Calculations on trigonal Al₂Ni₂Si (P-3m1, no. 164) with r2SCAN yield a volume of 12.9 Å³ per atom.
Calculations on tetragonal (CH₄)(S₈)₂ (P-4, no. 81) with r2SCAN+rVV10 yield a volume of 22.5 Å³ per atom.
With HSE06, we obtain for triclinic RhPb₁₅S₃₂ (P1, no. 1) a volume of 23.9 Å³ per atom.
With r2SCAN+rVV10, we obtain for Tl2HfO3 (P21) a volume of 19.9 Å³ per atom.
Calculations on CuBS2 (P41212) with r2SCAN+rVV10 yield a volume of 14.6 Å³ per atom.
With PBEsol, we obtain for orthorhombic Ta₂Mg₂SrBaN₆ (Pmmn, no. 59) a volume of 14.3 Å³ per atom.
Calculations on monoclinic Mo₂ZrO₆ (P2₁/c, no. 14) with r2SCAN yield a volume of 11.6 Å³ per atom.
Calculations on LiCu3AlSbO6 (C2/c) with r2SCAN yield a volume of 11.0 Å³ per atom.
With r2SCAN, we obtain for tetragonal Pd₅Ni (P4/mmm, no. 123) a volume of 14.3 Å³ per atom.
With r2SCAN, we obtain for 1T-VS₂ a volume of 18.5 Å³ per atom.
With r2SCAN+rVV10, we obtain for monoclinic Cd₈Hg₂₃GdPS₃₁ (Cm, no. 8) a volume of 25.6 Å³ per atom.
Calculations on tetragonal BiPbV₄₆ (P4/mmm, no. 123) with PBEsol yield a volume of 13.4 Å³ per atom.
With r2SCAN, we obtain for HfGeO4 (I41/a) a volume of 10.3 Å³ per atom. As measured, it has a volume of 10.34 Å³/atom (diffraction).
Calculations on orthorhombic Th₂AlGeTe₂ (Immm, no. 71) with r2SCAN yield a volume of 27.6 Å³ per atom.
With r2SCAN, we obtain for rhombohedral Sn₂Al₂Ti₆N₃ (R-3m, no. 166) a volume of 14.4 Å³ per atom.
Calculations on trigonal Sc₂Ge₂Te₅ (P-3m1, no. 164) with r2SCAN yield a volume of 29.3 Å³ per atom.
Calculations on tetragonal Cu₄Ca₃SrN₄ (P-42m, no. 111) with r2SCAN yield a volume of 15.7 Å³ per atom.
Calculations on Mg20Sb13 (P-3) with r2SCAN+rVV10 yield a volume of 25.8 Å³ per atom.
Calculations on trigonal Al₂Ga₂Zn₂Au₃Pd₃ (P-3m1, no. 164) with revTPSS yield a volume of 14.8 Å³ per atom.
With r2SCAN+rVV10, we obtain for tetragonal Bi₂OSe₂ (P4/nmm, no. 129) a volume of 23.9 Å³ per atom.
With r2SCAN+rVV10, we obtain for Co2AuSe4 (Fd-3m) a volume of 18.6 Å³ per atom.
With r2SCAN, we obtain for tetragonal GaIn₂LaN₄ (I-42m, no. 121) a volume of 15.7 Å³ per atom.
Calculations on orthorhombic Na₂S·5H₂O (Cmcm, no. 63) with r2SCAN+rVV10 yield a volume of 9.4 Å³ per atom. In the lab, it shows a volume of 9.79 Å³/atom (diffraction).
Calculations on tetragonal Pt₂SmGe₂ (P4/nmm, no. 129) with r2SCAN yield a volume of 18.7 Å³ per atom.
Calculations on orthorhombic OsRuTe₄ (P2₁2₁2₁, no. 19) with r2SCAN+rVV10 yield a volume of 22.5 Å³ per atom.
With r2SCAN+rVV10, we obtain for chalcopyrite InAuTe₂ a volume of 32.8 Å³ per atom.
Calculations on MnFeVSb2(PO4)6 (P1) with r2SCAN+U yield a volume of 12.7 Å³ per atom.
With optB86b-vdW, we obtain for trigonal MoAs₂Te₂ (P3, no. 143) a volume of 27.0 Å³ per atom.
Calculations on orthorhombic Au₂AgPt₂K (Cmmm, no. 65) with r2SCAN yield a volume of 20.6 Å³ per atom.
With r2SCAN, we obtain for rhombohedral Sc₂LiTe₄ (R-3m, no. 166) a volume of 28.6 Å³ per atom.
Calculations on trigonal Al₅GeSe₄ (P-3m1, no. 164) with r2SCAN yield a volume of 25.4 Å³ per atom.
With r2SCAN, we obtain for cubic TiZr₃O (Pm-3m, no. 221) a volume of 17.9 Å³ per atom.